Calculated properties

We ran DFT-PBEsol on MnLiAsO [Pmma, No. 51] and found that its V/N is 14 Å³ per atom. When FeMoV6 [P4/mmm, No. 123] (+2.4% biaxial strain in the (001) plane, other dimensions held) is calculated with v2-sregTM, the N(E) within ~0.2 eV of EF is 1.109 states/eV per atom. When Al2InTlPo4 [P4/nbm, No. 125] is calculated with PET-MAD-S 1.6 (machine-learned potential), the formation energy is -0.3 eV/atom. We ran DFT-r2SCAN on AuTlS2 [Cmcm, No. 63] and found that its calculated band gap Eg is 0.5 eV. We ran PET-OMat-S+D3(BJ) (machine-learned potential) on SrO [P63/mmc] (+1% biaxial strain in the (11-20) plane) and found that its V/N is 17 Å³ per atom. When unstrained SrO (Fm-3m) is measured, the volume is 14.99 Å³/atom (diffraction). When OsMoTa2 [Fm-3m, No. 225] (+1.5% biaxial strain in the (111) plane) is calculated with DFT-HSE06, the calculated band gap Eg is 0.0 eV. We ran DFT-PBEsol on Co6NiTa2V2 [P3m1] (-4.5% biaxial strain in the (0001) plane) and found that its N(E) within ~0.4 eV of EF is 0.809 states/eV per atom, its ΔE vs. the undeformed cell is 78.17 meV atom⁻¹ and its average in-plane normal stress (+ tensile, − compressive) is -23.82 GPa. We ran DFT-PBEsol on X2-Sc2SiO5 [C2/c] (+1.5% biaxial strain in the (001) plane) and found that its ΔE vs. the undeformed cell is 3.795 meV atom⁻¹ and its average in-plane normal stress (+ tensile, − compressive) is 3.394 GPa. We ran SevenNet-l3i5 (machine-learned potential) on P4Te3 [R-3m, No. 166] (remark: doubtful: it relaxed to a cell whose proportions differ from the given one's by over 8%) and found that its V/N is 25 Å³ per atom. When Mg4SrO5 [C2/m, No. 12] is calculated with DFT-PBEsol, the effective mass of electrons is 0.34 m_e. When Ga2Ag3Sr [P6/mmm, No. 191] is calculated with DFT-r2SCAN, the a is 5.791 Å, the lattice parameter c is 4.308 Å, the theoretical density is 7.308 g/cm³ and the mean nearest-neighbor separation is 2.829 Å. When SrP6 [Pm-3m, No. 221] is calculated with DFT-r2SCAN, the N(E) within ~0.2 eV of EF is 0.374 states/eV per atom. We ran DFT-r2SCAN on Rh2Ir2ZrY3 [P4mm, No. 99] and found that its a is 3.349 Å, its lattice parameter c is 13.89 Å, its theoretical density is 10.11 g/cm³ and its mean nearest-neighbor separation is 2.888 Å. We ran DFT (LDA) on Ba2Pt4In3Ga [P-4m2] (remark: doubtful) and found that its N(E) within ~0.2 eV of EF is 0.614 states/eV per atom. When C4H8N2S2 [C2/c, No. 15] (at 4 GPa) is calculated with r2SCAN+rVV10, the V/N is 8 Å³ per atom. Experiment gives C4H8N2S2 (C2/c) at ambient pressure a volume of 9.57 Å³/atom (273 K, diffraction). We ran DFT-r2SCAN on MnNa2RbO4 [I-4, No. 82] and found that its largest atomic spin magnetic moment is 1.696 μ_B. When GaIr3C [Pm-3m, No. 221] is calculated with r2SCAN+rVV10, the N(E) within ~0.2 eV of EF is 0.694 states/eV per atom. When Cd8SeTe7 [Pmm2] (on the lattice of Hg8SeTe7) is calculated with LAK, the harmonic mean of the directional hole effective masses is 0.269 m_e. We ran DFT-HSE06 on Mg2SrTe3 [P-3m1, No. 164] and found that its threshold energy for strong absorption (10 per micrometer) is 3.189 eV, its reflectance R at λ = 589 nm is 23.48 %, its real refractive index (589 nm) is 2.880, its optical constant k at λ = 589 nm is 0.000, its real refractive index (193 nm) is 1.702 and its optical constant k at λ = 193 nm is 2.460. We ran DFT-r2SCAN on FeRh4 [R-3m, No. 166] (remark: doubtful) and found that its V/N is 14 Å³ per atom. We ran DFT-r2SCAN on Ga2La [P6/mmm, No. 191] (-2.4% biaxial strain in the (11-20) plane) and found that its V/N is 23 Å³ per atom. Experimentally, unstrained Ga2La (P6/mmm) has a volume of 23.72 Å³/atom (293 K, diffraction). When SnCa2Sr4GeTe8 [C2/m, No. 12] is calculated with DFT-PBEsol, the formation energy is -1.3 eV/atom. We ran GW (G0W0@r2SCAN) on Zn3Mg2Se5 [Imm2, No. 44] and found that its calculated minimum vertical band gap is 3.143 eV. We ran DFT-HSE06 on NbAg3SeTe3 [R3m, No. 160] and found that its V/N is 33 Å³ per atom. When ScNaAs2O7 [C2, No. 5] (+1% biaxial strain in the (001) plane) is calculated with DFT-r2SCAN, the calculated minimum vertical band gap is 4.466 eV. We ran r2SCAN+D3(BJ) on Zn2SeO [P-4m2, No. 115] and found that its calculated minimum vertical band gap is 1.039 eV. We ran mBEEF on Pd5Ag2Te [I4mm] (remark: doubtful: it includes the strain energy of another functional's geometry) and found that its formation energy is -0.2 eV/atom. We ran HSE06+D3(BJ) on magnesium scandium sulfide (MgSc2S4) [R-3m, No. 166] (+1.8% shear strain between [11-20] and [1-100]) and found that its calculated minimum vertical band gap is 3.225 eV and its harmonic mean of the directional hole effective masses is 1.385 m_e. Experiment gives unstrained MgSc2S4 (Fd-3m) a band gap of 3.0 eV (powder, 300 K, optical). We ran DFT-HSE06 on Pb4SSe2Te [Cccm, No. 66] and found that its threshold energy for strong absorption (10 per micrometer) is 1.822 eV, its reflectance R at λ = 589 nm is 51.73 %, its real refractive index (589 nm) is 5.835, its real refractive index (193 nm) is 0.792 and its optical constant k at λ = 193 nm is 1.417. When FeLa3O6 [Cmc21, No. 36] (spins alternating (001) planes) is calculated with DFT-PBEsol, the magnetic moment is 0.0 μ_B/atom. When PdBaO3 [P63/mmc, No. 194] is calculated with MACE-MPA-0 (machine-learned potential), the lowest optical phonon frequency at Γ (imaginary shown as negative) is -76.29 cm⁻¹. We ran DFT-PBEsol on HgPbCs2Cl6 [Fm-3m, No. 225] and found that its formation energy is -1.4 eV/atom.